CaNi2Ge2 in I4/mmm, (105) surface, no spin; r2SCAN; surface energy: 1.16 J/m²
tetragonal CdAs2 in I4_122, No. 98; r2SCAN; bulk modulus: 44 GPa
trigonal BiIn3Te2 in P-3m1, No. 164; r2SCAN+rVV10; formation energy: -0.27 eV per atom
orthorhombic Zr3P in Cmcm, No. 63; r2SCAN; magnetic moment: 0.00 μB per atom
Y3CoO6 in Cmc21; r2SCAN; volume: 13.2 Å³ per atom
alpha-NaAlO2 in R-3m, No. 166; r2SCAN, Reuss's bound at 300 K; Reuss bulk modulus at 300 K by r2SCAN: 139.3 GPa
rhombohedral Sr2NBr in R-3m, No. 166; diffusion Monte Carlo on cohesion (with LDA's fixed nodes); cohesive energy by diffusion Monte Carlo: 3.91 eV per atom
monoclinic Pb2Ti3O8 in C2/m, No. 12; r2SCAN+rVV10; formation energy: -2.75 eV per atom
LiMo2O4 in Imm2; HSE06; theoretical least direct gap: 1.56 eV; density: 6.01 g/cm³; energy above competing phases: 38 meV/atom
Pd4InSi in Pnma; PBEsol; density: 10.25 g/cm³; energy above competing phases: 18 meV/atom; states at Fermi level: 0.34 per eV per atom
trigonal Se; r2SCAN+rVV10; volume: 27.0 Å³ per atom; vs observed: volume = 27.26 Å³/atom (diffraction)
cubic Ho3Ga5O12 in Ia-3d, No. 230; GW (G₀W₀@r2SCAN) (remark: 4f levels left out); theoretical band gap: 6.04 eV
orthorhombic SrMgO2 in Pnma, No. 62; r2SCAN; density: 4.33 g/cm³; energy above competing phases: 104 meV/atom; cohesive energy: 5.17 eV/atom
cubic K2SnCl6 in Fm-3m, No. 225; r2SCAN+rVV10; volume: 26.8 Å³ per atom; vs observed: volume = 27.64 Å³/atom (diffraction)
Sr3CaTi4O12 in C2; r2SCAN; density: 4.85 g/cm³; energy above competing phases: 11 meV/atom; cohesive energy: 6.45 eV/atom
trigonal K3BrCl2 in P-3m1, No. 164; r2SCAN; magnetic moment: 0.00 μB per atom
orthorhombic Ta3Al2Si4(001) surface in Fddd, No. 70; r2SCAN; surface energy: 2.31 J/m²
Ta5Ga3 in I4/mcm; the RPA on the bulk modulus (on r2SCAN's orbitals); bulk modulus by the RPA: 196 GPa
tetragonal ordered MgTe0.25Se0.5S0.25 in P-4m2, No. 115; r2SCAN; bulk modulus: 48 GPa
orthorhombic Sc3Ni3Ga(114) surface in Cmcm, No. 63, non-spin-polarized; r2SCAN; work function: 3.82 eV
TiRe3 in Immm; r2SCAN; bulk modulus: 315 GPa
monoclinic Fe3NiAs4 in Pm, No. 6; PBEsol+DMFT at 600 K with a fixed double counting; magnetic ions' share of the states at the poorer edge of the gap by DMFT, taken as 0 if there is no gap or a wide band sets it: 0.00 %
tetragonal FePd15Sn4 in P4/mmm, No. 123; r2SCAN; density: 11.25 g/cm³; energy above competing phases: 11 meV/atom; cohesive energy: 4.38 eV/atom; states at Fermi level: 0.39 per eV per atom
cubic CuMn5S8 in F-43m, No. 216; r2SCAN; volume: 18.0 Å³ per atom
cubic Ti3NbC4 in Pm-3m, No. 221; r2SCAN; shear modulus: 209 GPa; Young's modulus: 501 GPa; vs observed: Ti0.75Nb0.25C (alloy, Fm-3m): Young's modulus = 497 GPa (nanoindentation)
tetragonal Bi2CuO4 in P4/ncc, No. 130; HSE06; theoretical least direct gap: 3.32 eV; density: 8.45 g/cm³; energy above competing phases: -26 meV/atom; vs observed: density = 8.56 g/cm³
triclinic Ba3Br4Cl2 in P1, No. 1; r2SCAN+rVV10; shear modulus: 15 GPa; Young's modulus: 39 GPa
monoclinic BaAl4Se7(100) surface in Pc, No. 7; r2SCAN (remark: may be polar); surface energy: 0.48 J/m²
TiTaRu2 in Fm-3m, (110) surface; r2SCAN; surface energy: 2.26 J/m²
anticotunnite Rb2S; r2SCAN; formation energy: -1.20 eV per atom; vs observed: Rb2S (Fm-3m): formation enthalpy = -362 kJ/mol (298 K, thermochemical tables)
tetragonal ordered ZnSe0.5S0.5 in P-4m2, No. 115; r2SCAN; theoretical band gap: 2.16 eV
CoPTe in Pbca; r2SCAN; density: 7.15 g/cm³; energy above competing phases: 56 meV/atom; cohesive energy: 3.74 eV/atom